DFT results

Sc6O [P-31m], -3% strain applied along the [0001] axis; r2SCAN-L; calculated band gap: 0.00 eV
GaAl4P3As2 [R3m]; MACE-MPA-0 (machine-learned potential) (remark: without LO-TO splitting); top optical phonon: 432 cm-1
TaTi3Si2Ge2 [Pmmm]; r2SCAN+SOC; calculated band gap: 0.00 eV
PdAu2Sn4 [R-3m], +2% uniaxial strain along [0001]; r2SCAN; lowest optical phonon at the zone centre (negative if imaginary): 22.50 cm⁻¹
SrMgS2 [P4/mmm]; r2SCAN+D4; hole mass (harmonic mean over directions): 0.488 m_e
ScPd4AlGa2 [P4/mmm]; MACE-MPA-0 (machine-learned potential) (remark: doubtful: it relaxed to a cell whose proportions differ from the given one's by over 8%); volume: 15.5 Å³/atom
CdBiS2I [C2/m], at the lattice parameters of MgBiS2I; DD-r2SCANH; calculated smallest direct gap: 2.694 eV
Ta10AgAu [C2/m]; EAM (force field); shear modulus (Hill average): 59.58 GPa; Young's modulus (Hill average): 160.4 GPa; highest zone-centre vibration of the computed cell: 179.9 cm⁻¹; energy of mixing from Ta5Au and Ta5Ag in the Cmmm structure: -2.326 meV/atom; Poisson's ratio (Hill average): 0.346; longitudinal speed of sound in a polycrystal: 3.969 km/s
ReAlSi [I4mm]; SOGGA; volume: 13.4 Å³/atom
PtAuBi3 [P21/m]; HISS; calculated band gap: 0.00 eV
Hf4TaW3Si4 [I-42m], -2.25% biaxial strain in the (001) plane; r2SCAN; volume: 16.4 Å³/atom
W6AlSi [Pm-3]; SevenNet-0 (machine-learned potential) (remark: without LO-TO splitting); top optical phonon: 294 cm-1
TaAuPtNi [I-4m2]; r2SCAN; density of states within about 0.2 eV of the Fermi level: 0.668 states/eV per atom; mean Fermi velocity: 2.849 10⁵ m/s; Drude plasma energy (mean over directions): 3.472 eV; Drude plasma energy (in the basal plane): 3.909 eV; Drude plasma energy (along c): 2.369 eV; resistivity times mean free path, ρλ (mean over directions): 15.22 10⁻¹⁶ Ω m²
TiMo3S5Te3 [P3m1]; r2SCAN+D3(BJ); energy of formation: -0.82 eV/atom
BN [F-43m], +1% uniaxial strain along [001]; HSE06+BSE; refractive index at 589 nm with excitons: 2.243; vs experiment: unstrained BN (zincblende, F-43m): refractive index 2.117 (nominally at 540-590 nm)
double perovskite Sr2AlTaO6, +2.4% strain applied along the [001] axis; HSE06; calculated band gap: 5.16 eV
rocksalt PbSe, under biaxial strain of -1% in the (110) plane; r2SCAN+rVV10; volume: 28.6 Å³/atom; vs experiment: unstrained PbSe (Fm-3m): volume 28.45 Å³/atom (120 K, diffraction)
ordered Cd0.75Hg0.25Se0.75Te0.25 [Cm]; PBEsol; volume: 29.7 Å³/atom
27R-SiC, -1% strain applied along the [0001] axis; GFN1-xTB (tight binding); energy relative to the unstrained cell: 1.527 meV/atom; uniaxial stress, positive in tension: -4.342 GPa
AlNiCu2 [Pmm2], at the lattice parameters of IrNiCu2; LDA; density of states within about 0.2 eV of the Fermi level: 0.415 states/eV per atom; mean Fermi velocity: 5.788 10⁵ m/s
L12 TiPt3, uniaxial [111] strain of +2%, laterally clamped; PET-OMat-S (machine-learned potential); energy relative to the unstrained cell: 7.290 meV/atom; uniaxial stress, positive in tension: 7.360 GPa
MgIn2GeO6 [R-3]; r2SCAN; energy of formation: -2.05 eV/atom
Ga2At3 [I41/amd], under biaxial strain of -0.75% in the (110) plane; PET-MAD-S 1.6 (machine-learned potential); energy relative to the unstrained cell: 0.373 meV/atom; mean in-plane stress, positive in tension: -0.208 GPa
Ta2WNi [P4/mmm]; MS0; volume: 15.3 Å³/atom
BaSrMgAs2 [Cmc21]; SG4; mean electron mass: 0.31 m_e
KLiPdO2 [C2/m]; MACE-MPA-0 (machine-learned potential); volume: 17.0 Å³/atom
RhIn6 [P4/mmm]; SevenNet-0 (machine-learned potential) (remark: doubtful: it relaxed to a cell whose proportions differ from the given one's by over 8%); energy of formation: -0.15 eV/atom
body-centered cubic Nb, under biaxial strain of -1% in the (001) plane; PBEsol+DMFT; largest lasting moment of a d shell in the paramagnet: 0.103 μB; largest instantaneous moment of a d shell: 1.743 μB; mass enhancement of the quasiparticles: 1.117
Al3As2Sb [I-4m2]; SCAN; calculated band gap: 1.43 eV
TlPbBr3 [R3c]; SevenNet-l3i5 (machine-learned potential); energy of formation: -1.00 eV/atom
PtTe [R-3m], +1.6% biaxial strain in the (0001) plane; r2SCAN+D3(BJ); volume: 23.1 Å³/atom; vs experiment: unstrained PtTe (R-3m): volume 22.65 Å³/atom (diffraction)
CaCdCu4O6 [Pmm2]; PBEsol (remark: without LO-TO splitting); top optical phonon: 612 cm-1